DFT results

Ni2Si3 (space group P63/mmc) (on the lattice of Pt2Si3) was studied in r2SCAN meta-GGA, where its calculated bandgap equals 0.0 eV.

Within SCAN, Ca2Ru (space group Fm-3m) is found to have a calculated bandgap of 0.0 eV.

WSe3 (tungsten triselenide) (space group Pm-3m) was studied in PET-OMAD-S (machine-learned potential), where its average volume per atom equals 29 Å3/atom.

MgLa2 (space group Cmcm) (+1% biaxial strain in (001), no Poisson relaxation) was studied in DFT (PBEsol), where its near-Fermi-level density of states (DOS, window half-width ≈ 0.2 eV) equals 1.145 states/eV per atom, its energy relative to the unstrained structure equals 1.485 meV per atom and its avg. in-plane stress (+ = tension) equals 0.695 GPa.

Within AM05, Ga2Te5 (digallium pentatelluride) (space group I4/m) (-2.4% uniaxial deformation along [001]) is found to have an average volume per atom of 31 Å3/atom.

Within HSE06 hybrid DFT, CuAuSn (space group I4mm) is found to have an enthalpy of formation of 0.0 eV atom⁻¹.

tetragonal perovskite potassium niobate (-4.5% [001] uniaxial strain, lateral dimensions fixed) was studied in DD-RSH-CAM, where its calculated minimum direct energy gap equals 4.503 eV.

GaIn4As3Sb2 (space group R3m) was studied in rMGGAC, where its calculated minimum direct energy gap equals 0.509 eV.

Os2Se5 (space group C2/m) was studied in DFT (PBEsol), where its polycrystalline shear modulus in the Voigt-Reuss-Hill approximation equals 25.19 GPa, its aggregate Young's modulus Y (VRH) equals 63.60 GPa, its Poisson's ratio from the Hill-averaged bulk and shear moduli equals 0.262, its polycrystalline P-wave velocity equals 3.115 km/s, its v_t (polycrystal) equals 1.768 km/s and its θ_D^el equals 206.3 K.

RbIO3 (rubidium iodate) (space group R3c) was studied in PET-OMAD-S (machine-learned potential), where its average volume per atom equals 18 Å3/atom. In the lab, RbIO3 (Pm-3m) shows a volume of 18.47 Å³/atom (diffraction).

CsKPb2O3 (space group C2) was studied in MACE-MPA-0+D3(BJ) (machine-learned potential), where its average volume per atom equals 25 Å3/atom.

gamma-indium monoselenide (space group R3m) was studied in r2SCAN+D3(BJ), where its unit-cell edge length a equals 4.023 Å, its c-axis lattice parameter equals 25.31 Å, its D_calc equals 5.444 g/cm^3 and its avg. NN distance r_NN equals 2.643 Å. Experiment gives InSe (R3m) a = 4.015 Å (rhombohedral) and a density of 5.53 g/cm³ (rhombohedral).